Computed values

hybrid DFT (HSE06) run on CuWO4 (P-1) finished: computed bandgap = 3.91 eV; vs experiment: CuWO4 (triclinic, wolframite-related, P-1): band gap = 2.3 eV (300 K, optical absorption)
DFT (r2SCAN) run on Ca2 Rh5 Si2 Sn1 (No. 127) finished: computed bandgap = 0.00 eV
hybrid DFT (HSE06) run on B2 Cu1 F8 Rb1 (No. 148) finished: computed bandgap = 4.33 eV
hybrid DFT (HSE06) run on C₁₈H₂₆Mo₄N₆O₁₄ (No. 2) finished: computed bandgap = 3.83 eV
hybrid DFT (HSE06) run on CsCm₂F₈ (No. 12) finished: computed bandgap = 0.00 eV
hybrid DFT (HSE06) run on B2 K3 O6 Pu1 (No. 12) finished: computed bandgap = 2.97 eV
hybrid DFT (HSE06) run on Rb4Zn2SnGe (Amm2) finished: computed bandgap = 0.76 eV
hybrid DFT (HSE06) run on Cd1 In1 Li1 O3 (No. 11) finished: computed bandgap = 2.52 eV